Computed values

Crystal & Symmetry & Case & Functional & Result & measured \\
\hline
HoTe & Pm$\bar{3}$m & - & r2SCAN+rVV10 & average volume per atom 26.2 Å³/atom & HoTe (Fm-3m): volume = 27.98 Å³/atom (diffraction) \\
SrWN3 & C2/m & (111) surface & r²SCAN & ionization energy 4.22 eV & - \\
WOs$_{3}$ & P6$_{3}$/mmc & - & r²SCAN & ρ$_{calc}$ 21.69 g/cc; E$_{compound}$ − E$_{competing}$ phases -4 meV/atom; atomisation energy per atom 8.07 eV per atom; density of states at the Fermi energy 0.80 per eV per atom & - \\
Y4NiMn3O12 & P-1 & - & r2SCAN+U & ρ$_{calc}$ 5.77 g/cc; E$_{compound}$ − E$_{competing}$ phases 8 meV/atom & - \\
Ca$_{2}$P$_{2}$Se$_{6}$ & P2$_{1}$/c & temperature: 300, bands: hse06, carriers: electrons, doping: 19 & r2SCAN's bands fitted to HSE06's (with spin-orbit coupling) & HSE06+SOC band gap of the bands used 3.16 eV & - \\
AuBi$_{3}$ & R$\bar{3}$m & - & r2SCAN+rVV10 & average volume per atom 29.0 Å³/atom & - \\
NaZn$_{2}$GaSe$_{4}$ & I$\bar{4}$2m & - & Boltzmann equation in r2SCAN & off-diagonal share of the lattice thermal conductivity at 300 K from r2SCAN Boltzmann transport 3.90 %; lattice thermal conductivity anisotropy ratio κ$_{max}$/κ$_{min}$ at 300 K (BTE, r2SCAN) 1.11; 300 K lattice thermal conductivity (LTC) in the lowest-κ direction from r2SCAN Boltzmann transport calculations 3.13 W/m-K; average frequency-normalised phonon linewidth at 300 K (Boltzmann transport, r2SCAN) 1.66 %; average κ$_{L}$ (r2SCAN, 300 K) 3.4 W/m-K & - \\
orthorhombic LiGaS$_{2}$ & - & - & strained cells' stresses (r2SCAN) & longitudinal modulus used as AMSET input 80 GPa & - \\
K$_{3}$Ag(SCN)$_{4}$ & P2$_{1}$/c & - & AMSET (on r2SCAN's bands) & μ$_{e}$ in the photodiode 2.6 cm² V⁻¹ s⁻¹; hole mobility in the photodiode 0.1 cm² V⁻¹ s⁻¹ & - \\
CuAlSeS & I2$_{1}$2$_{1}$2$_{1}$ & - & r2SCAN+rVV10 & theoretical E$_{gap}$ 1.82 eV & - \\
Tb$_{3}$As$_{2}$S & C2/m & - & r2SCAN+rVV10 & formation energy per atom -2.05 eV per atom & - \\
YMoN3 & C2/c & - & r2SCAN+rVV10, averaged at 300 K & average hole effective mass 1.10 m0 & - \\